First-principles data

## monoclinic CuO8V3 (space group C2/m, no. 12), -1% biaxial strain in the (010) plane
r²SCAN results
remark: doubtful: the result may have an error that comes from the set-up or the analysis
net magnetization: 0.2 μB per atom

## wurtzite TeZn
PBEsol results
cell volume per atom: 28 Å3/atom
lab value: volume = 27.59 Å³/atom (diffraction)

## rhombohedral ordered Mg0.25Cd0.75Te (space group R3m, no. 160)
TASK results
theoretical band gap: 2.2 eV

## orthorhombic CPW3 (space group Cmcm, no. 63)
PBEsol results
cell volume per atom: 13 Å3/atom